Simulation summary

[GGA-PBEsol] intermetallic PdPtTi2 [Pm], at the lattice parameters of NiPdTi2: DOS within ~0.2 eV of E_F = 0.939 states/eV per atom, mean Fermi velocity ⟨v_F⟩ = 3.156 10⁵ m/s
[HSE] titanium sulfide TiS [P-6m2], +0.8% (11-20) biaxial strain: DOS within ~0.2 eV of E_F = 0.097 states/eV per atom
[GGA-PBEsol] intermetallic BaCuPb2 [Cmcm]: DOS within ~0.2 eV of E_F = 0.486 states/eV per atom, Voigt–Reuss–Hill shear modulus = 22.19 GPa, VRH Young's modulus = 57.13 GPa, ν (Hill average) = 0.287, v_L (polycrystal) = 2.882 km s⁻¹, v_t (polycrystal) = 1.575 km s⁻¹
[SG4] zirconium niobium boride Zr2Nb2B3 [C2/m], at the lattice parameters of Zr2Nb2C3: DOS within ~0.2 eV of E_F = 0.568 states/eV per atom
[OFR2] intermetallic Zr6CuSn [Pm-3]: DOS within ~0.2 eV of E_F = 0.690 states/eV per atom
[r²SCAN] intermetallic LaCoZn3 [Pm-3m], at 5 GPa: DOS within ~0.2 eV of E_F = 0.591 states/eV per atom, spin polarisation near the Fermi level = 1.73 %, maximum local spin moment = 0.762 Bohr magnetons
[r²SCAN] TaMoSi3C5 [P3m1] (remark: doubtful: the average over energy may be far from the value at the Fermi level itself, and can even change the other way): DOS within ~0.2 eV of E_F = 0.298 states/eV per atom
[r2SCAN+rVV10] Sn2ZrS3Te3 [P3m1]: DOS within ~0.2 eV of E_F = 0.202 states/eV per atom
[rVV10] vanadium molybdenum germanide V2MoGe2 [P4/mbm], +2% (110) biaxial strain: DOS within ~0.2 eV of E_F = 0.933 states/eV per atom
[AM05] LuNi2 [Fd-3m], on the lattice of ScNi2: DOS within ~0.2 eV of E_F = 0.541 states/eV per atom, maximum local spin moment = 0.000 Bohr magnetons
[r²SCAN] intermetallic Nb6PdGa [Pm-3]: DOS within ~0.2 eV of E_F = 1.463 states/eV per atom
[rVV10] HgCl2 [Fm-3m]: DOS within ~0.2 eV of E_F = 0.191 states/eV per atom, mean Fermi velocity ⟨v_F⟩ = 1.841 10⁵ m/s
[GGA-PBEsol] intermetallic Mo5CoPd3Pt [Pmm2], at the lattice parameters of Cu5CoPd3Pt: DOS within ~0.2 eV of E_F = 0.922 states/eV per atom, spin polarisation near the Fermi level = 1.27 %, maximum local spin moment = 0.145 Bohr magnetons
[HSE] CoCu5 [P2/m]: DOS within ~0.2 eV of E_F = 0.248 states/eV per atom, spin polarisation near the Fermi level = -17.40 %, maximum local spin moment = 2.260 Bohr magnetons
[rev-vdW-DF2] calcium lanthanum yttrium telluride CaLaY2Te4 [P2/m]: DOS within ~0.2 eV of E_F = 0.513 states/eV per atom
[HSE] intermetallic Zr3Ga3Al2 [Pmmm], +0.75% (100) biaxial strain: DOS within ~0.2 eV of E_F = 0.389 states/eV per atom, ΔE vs. the undeformed cell = 1.025 meV atom⁻¹, mean biaxial stress (tension positive) = 1.015 GPa
[r2SCAN+rVV10] palladosilicide (Pd2Si), -1% (10-10) biaxial strain: DOS within ~0.2 eV of E_F = 0.194 states/eV per atom, ΔE vs. the undeformed cell = 1.539 meV atom⁻¹, mean biaxial stress (tension positive) = -1.876 GPa
[GGA-PBEsol] titanium telluride Ti2Te3 [R-3], +3% equibiaxial strain in (10-10), other strain components zero: DOS within ~0.2 eV of E_F = 0.763 states/eV per atom, ΔE vs. the undeformed cell = 18.25 meV atom⁻¹, mean biaxial stress (tension positive) = 3.718 GPa
[AM05] hafnium tungsten titanium carbide HfWTi3C5 [R3m], at 6 GPa: DOS within ~0.2 eV of E_F = 0.253 states/eV per atom
[HSE] Hf3RhNi2Al3 [P-62m]: DOS within ~0.2 eV of E_F = 0.399 states/eV per atom
[r²SCAN] NbNi3 [P63/mmc]: DOS within ~0.2 eV of E_F = 0.528 states/eV per atom, E − E(I4/mmm) = 9.70 meV atom⁻¹
[MS-PBEl] intermetallic ScHfIrCo [F-43m]: DOS within ~0.2 eV of E_F = 0.328 states/eV per atom, mean Fermi velocity ⟨v_F⟩ = 4.942 10⁵ m/s, spin polarisation near the Fermi level = 63.89 %, maximum local spin moment = 1.395 Bohr magnetons
[SCAN] BaVO3 [Pm-3m]: DOS within ~0.2 eV of E_F = 0.300 states/eV per atom, spin polarisation near the Fermi level = 98.72 %
[r2SCAN+rVV10] copper chromium iodide Cu2CrI6 [R3]: DOS within ~0.2 eV of E_F = 0.774 states/eV per atom, spin polarisation near the Fermi level = 18.89 %, maximum local spin moment = 3.212 Bohr magnetons
[PBEsol+SOC] CoPt [P-3m1], +1% biaxial strain in the (0001) plane: DOS within ~0.2 eV of E_F = 0.770 states/eV per atom, maximum local spin moment = 1.839 Bohr magnetons, largest orbital moment magnitude on any atom = 0.085 Bohr magnetons; vs measured: CoPt (P4/mmm): ordered moment 1.7 μB (for Co, on a powder)
[GGA-PBEsol] Sr4Al5La [P4/mmm]: DOS within ~0.2 eV of E_F = 0.610 states/eV per atom, Voigt–Reuss–Hill shear modulus = 23.06 GPa, VRH Young's modulus = 56.98 GPa, elastic stiffness c11 = 48.73 GPa, elastic stiffness c12 = 28.37 GPa, elastic stiffness c13 = 30.04 GPa
[HLE17] iron scandium nitride Fe6Sc2N [P4/mmm]: DOS within ~0.2 eV of E_F = 0.506 states/eV per atom, spin polarisation near the Fermi level = -72.41 %, maximum local spin moment = 2.496 Bohr magnetons
[r²SCAN] barium tantalum sulfide Ba3TaS6 [C2/m]: DOS within ~0.2 eV of E_F = 1.156 states/eV per atom
[WC] Ti4PbSiN2 [P-6m2], at the lattice parameters of Ti4SnSiN2: DOS within ~0.2 eV of E_F = 0.638 states/eV per atom
[GGA-PBEsol] Ba6AlSbAs [P-6]: DOS within ~0.2 eV of E_F = 0.807 states/eV per atom
[HSE] full-Heusler MnCo2Ge, +0.8% (001) biaxial strain: DOS within ~0.2 eV of E_F = 0.404 states/eV per atom, spin polarisation near the Fermi level = -17.08 %, maximum local spin moment = 3.611 Bohr magnetons; vs measured: unstrained MnCo2Ge (L21, Fm-3m): ordered moment 3.6 μB (for Mn)
[BLYP] potassium barium iridium oxide K2BaIrO5 [Immm]: DOS within ~0.2 eV of E_F = 0.737 states/eV per atom